Calculated properties

We ran DFT-LDA on Al2GeS [I-42d] (-1.5% biaxial strain in the (110) plane) (remark: without LO-TO splitting) and found that its top zone-centre optical mode is 403 cm⁻¹.
We ran SevenNet-0 (machine-learned potential) on Mg3GeTe4 [I-42m] (remark: without LO-TO splitting) and found that its top zone-centre optical mode is 258 cm⁻¹.
When Mn2IrB2 [Cmmm] is calculated with PET-OMat-S (machine-learned potential) (remark: without LO-TO splitting), the top zone-centre optical mode is 776 cm⁻¹.
We ran DFT (PBEsol) on Ca4SnN4 [P-1] (remark: without LO-TO splitting) and found that its top zone-centre optical mode is 620 cm⁻¹.
When IrCo3Al4 [P4/mmm] is calculated with PET-OMat-S (machine-learned potential) (remark: without LO-TO splitting), the top zone-centre optical mode is 421 cm⁻¹.
When AlBAsSb [Pmm2] is calculated with DFT (PBEsol) (remark: without LO-TO splitting), the top zone-centre optical mode is 554 cm⁻¹.
When Al2BP3 [P3m1] is calculated with DFT (PBEsol) (remark: without LO-TO splitting), the top zone-centre optical mode is 704 cm⁻¹.
When perovskite potassium zinc fluoride (at 10 GPa) is calculated with DFT (PBEsol) (remark: without LO-TO splitting), the top zone-centre optical mode is 524 cm⁻¹. Experimentally, KZnF3 (Pm-3m) has a highest zone-centre phonon of 408 cm⁻¹ (at room temperature, by infrared reflectivity, on a single crystal).